Pb2SnSTe2 (11-20) (P3m1), 11.0 Å slab by LDA -> CBM depth below vacuum 4.2 eV
AgInSTe (Cc), (010) surface, 4.3 Å film by HSE06 -> CBM depth below vacuum 3.5 eV
Ca3InN3 (calcium indium nitride) (Cmcm), (001) surface, 10.0 Å slab by HISS -> CBM depth below vacuum 2.7 eV
SrTe (strontium telluride) (P6_3/mmc), (10-10) surface, 11.9 Å slab by HSE06 -> CBM depth below vacuum 3.0 eV; vs observed: SrTe (Fm-3m): electron affinity = 2.4 eV (temperature dependence of conductivity and thermionic emission)